Simulation summary

RPBE run on PdNiGeSi (P4mm), +1.6% biaxial strain in the (100) plane, other dimensions held finished: density of states within about 0.2 eV of the Fermi energy = 0.312 states/eV per atom
SevenNet-l3i5 (machine-learned potential) run on O6Sc2Zn3 (No. 160) finished: formation energy = -2.33 eV atom⁻¹
GGA-PBEsol run on GeO4Zr (No. 65), +2% strain applied along the [100] axis finished: cell volume per atom = 11.3 Å³ per atom [lab value: unstrained GeO4Zr (I41/a): volume = 10.41 Å³/atom (diffraction)]
PET-OMat-S (machine-learned potential) run on Ge4S5Sn (No. 160) finished: lowest optical-branch frequency at the BZ center (negative for an imaginary mode) = 41.82 cm⁻¹
GGA-PBE run on GeO6Si2 (No. 5), +1.5% strain applied along the [001] axis (remark: doubtful) finished: harmonic average of the effective mass of holes over crystal directions = 3.876 m_e
RPBE run on BP, sheet (remark: without LO-TO splitting) finished: highest optical phonon frequency at Γ = 951 cm⁻¹
r2SCAN meta-GGA run on Zr2CO (Fd-3m) finished: calculated band gap E_g = 0.00 eV
r2SCAN meta-GGA run on Re4STe7 (Cm) (remark: doubtful: it includes the strain energy of another functional's geometry) finished: formation energy = 0.01 eV atom⁻¹
SCC-DFTB (tight binding) run on 4H-Ag, +0.75% strain applied along the [1-100] axis finished: density of states within about 0.2 eV of the Fermi energy = 0.346 states/eV per atom, average Fermi velocity = 11.29 10⁵ m/s, strain energy E_s = 0.207 meV per atom, stress along the uniaxial loading direction (positive for tension) = 0.440 GPa
GGA-PBEsol run on O10PSb2Ta (No. 38) finished: formation energy = -1.76 eV atom⁻¹
GGA-PBEsol run on TaTi (No. 65), biaxially strained by +2% in the (001) plane finished: longest Ti–neighbour distance in the first coordination sphere = 2.863 Å, relative change in the (001) interplanar spacing = -2.604 %
optB88-vdW run on GaN2Sc (No. 123), -0.8% strain applied along the [110] axis finished: calculated band gap E_g = 0.00 eV